DFT results

Q: What does LDA give for orthorhombic germanium selenide (uniaxial strain ∥ [010]: +1.5%) (remark: doubtful)?
A: The harmonic mean of the directional hole effective masses is 0.419 mₑ.

Task: estimate the DD-PBE0 result for tetragonal Bi₂OS₂ (#129) ((001)-plane biaxial strain: -2.25%, cell clamped out of plane).
Answer: computed energy band gap 1.17 eV
Measurements on Bi2OS2 (P4/nmm) find an optical gap of 0.99 eV (from a Tauc plot that assumes a direct transition, at an unstated temperature, by diffuse reflectance, on a powder).

Q: What does TASK give for NiAs-type barium oxide (#194) (at 4 GPa)?
A: The computed energy band gap is 3.84 eV.
Experimentally, BaO (Fm-3m) at ambient pressure has a band gap of 4.2 eV (single crystal).

Q: What does PBEsol give for tetragonal EuSrTi₂O₆ (#121) ((001) plane strained biaxially by -0.75%)?
A: The cell parameter a is 5.415 Å, the length of lattice vector c is 7.885 Å, the ρ is 6.195 g/cm^3, the avg. NN distance r_NN is 2.066 Å, the d_min(Eu–first shell) is 2.492 Å and the distance from Eu to its farthest first-shell neighbor is 3.020 Å.

Task: estimate the DD-r²SCANH result for Kr (R-3m).
Answer: computed minimum direct band gap 12.09 eV and median energy of optical transitions 17.75 eV
When Kr (solid, Fm-3m) is measured, the band gap is 11.7 eV.

Task: estimate the HSE06+D3 result for rhombohedral LiAg₂PCl₆ (#146) ((0001) plane strained biaxially by -1%).
Answer: cell parameter a 7.060 Å, length of lattice vector c 22.89 Å, ρ 2.351 g/cm^3, avg. NN distance r_NN 2.196 Å, d_min(Cl–first shell) 2.022 Å and distance from Cl to its farthest first-shell neighbor 2.562 Å

Task: estimate the vdW-DF2 result for orthorhombic CdSr₂PtO₅ (#71).
Answer: electronic DOS in a window of about ±0.2 eV centered on the Fermi energy 0.254 states/eV per atom

Task: estimate the r²SCAN+D3(BJ) result for rhombohedral AlInS₃ (#160).
Answer: CBM effective mass 0.25 mₑ

Task: estimate the PBEsol result for monoclinic PbHgTe₂ (#12) ((010) plane strained biaxially by -0.8%).
Answer: volume 29.9 A^3/atom

Task: estimate the rev-vdW-DF2 result for rhombohedral Fe₂AsI (#160) (at 6 GPa).
Answer: ΔV/V -13.47 %

Q: What does r²SCAN+D3(BJ)-ATM give for cubic Na₃VTe₄ (#217)?
A: The CBM effective mass is 0.40 mₑ.

Q: What does LAK give for alpha-TeO2 (P41212) (+2% biaxial strain in the (001) plane)?
A: The computed energy band gap is 3.45 eV.
When unstrained TeO2 (α, P41212) is measured, the optical gap is 3.75 eV.